First-principles data

| formula | space group | method | result | experiment |
|---|---|---|---|---|
| zinc-blende CdTe | F-43m | revPBE | TO(Γ) frequency 123 cm⁻¹ | zone-centre TO phonon = 140 cm⁻¹ (cubic) |
| orthorhombic BaYb$_2$CuO$_5$ | No. 62 | B3LYP | magnetic moment per atom 0.11 μ_B/atom | - |
| Ti$_2$AlN MAX phase | - | DFT (PBE) | formation energy from the elements -1.17 eV/atom | - |
| Cs2HfF6 | P-3m1 | BLYP | calculated lowest direct bandgap 7.02 eV | - |
| spinel manganese ferrite | - | AM05 | magnetic moment per atom 0.71 μ_B/atom | saturation moment per atom = 0.714 μB (spinel) |
| tetragonal Na$_2$MnGe$_2$Se$_6$ | No. 140 | vdW-DF2 | Mn spin moment 4.16 μB | - |
| cubic Laves phase GdRh$_2$ | - | AM05 | Gd spin moment 6.96 μB | - |
| LiV3O8 | P21/m | hybrid DFT (HSE06) | calculated E$_{gap}$ 3.03 eV | - |
| KAg2SbS3 | P-1 | r2SCAN+rVV10, corrected for spin-orbit coupling | formation energy from the elements -0.54 eV/atom | - |
| α-gadolinium | - | r2SCANh | B$_0$ 39 GPa | bulk modulus = 38.3 GPa (measurement temperature between 1 and 300 K) |
| orthorhombic Ba$_3$Gd$_2$P$_4$S$_{16}$ | No. 60 | r2SCAN+D3 | average volume per atom 24.9 Å³ per atom | volume = 24.87 Å³/atom (293 K, diffraction) |
| cubic RbOs$_2$O$_6$ | No. 227 | B3LYP | calculated E$_{gap}$ 0.00 eV | band gap = 0 eV (a metal, no gap) |
| ThSi2 | P6/mmm | OFR2 | formation energy from the elements -0.60 eV/atom | formation enthalpy = -174.1 kJ/mol, or -0.6015 eV/atom (hexagonal, 298 K) |
| pyrite-type zinc disulfide | - | DFT (r2SCAN) | binding energy per atom relative to free atoms 2.95 eV/atom | - |
| neighborite (sodium magnesium fluoride) | - | DFT (r2SCAN) | binding energy per atom relative to free atoms 4.60 eV/atom | - |
| rock-salt lead telluride | - | PBEsol, at 300 K with vibrations, on the crystal relaxed again in that | average volume per atom 34.0 Å³ per atom | volume = 33.73 Å³/atom (diffraction) |